Ti5Co2 (C2/c), under 15 GPa; HSE06 (remark: doubtful: the average over energy may be far from the value at the Fermi level itself, and can even change the other way); density of states within about 0.4 eV of the Fermi level 0.410 states/eV per atom
TaW2S4Se2 (P3m1); HSE06+D3(BJ); calculated band gap 0.00 eV
Hf2Ni2SiGe3 (Amm2); PET-OMat-S (machine-learned potential); formation energy -0.42 eV per atom
Mo2W2PdPt7 (Pmm2), biaxial ε_∥ = +1.5%, (001) plane; LDA; density of states within about 0.4 eV of the Fermi level 0.587 states/eV per atom
demicheleite-(Br) (BiSBr) (Pnma); r²SCAN+D3(BJ); lattice constant a 8.236 Å; lattice constant b 4.060 Å; lattice constant c 9.855 Å; density 6.469 g/cm³; mean distance to the nearest neighbour 2.748 Å [measured: a = 8.155, b = 4.064, c = 9.86 Å (powder X-ray diffraction, on the paper's own axes), density = 6.83 g/cm³ (298 K, X-ray)]
Ti2CoCu (I4/mmm); LDA; density of states within about 0.2 eV of the Fermi level 1.217 states/eV per atom; largest spin moment on one atom 0.000 μB
SnGeBi4Se8, sheet, +1% biaxial strain in its plane; r²SCAN+rVV10 (remark: doubtful); electron affinity 5.81 eV
TaPt6Sn (P4/mmm), -4.5% biaxial strain in the (001) plane; HSE06; density of states within about 0.2 eV of the Fermi level 0.472 states/eV per atom
Mn16SiGe (C2/m); PBEsol; volume 10.6 Å³ per atom
MgHg2S2Se (I4mm); LDA (remark: doubtful: it includes the strain energy of another functional's geometry); formation energy -0.56 eV per atom
CsKInBi (R3m), under 2 GPa; PBEsol; mean electron effective mass 0.39 electron masses
Rb2InAuH6 (I4/mmm); PET-MAD-S 1.6 (machine-learned potential) (remark: without LO-TO splitting); highest zone-center phonon frequency 1200 cm⁻¹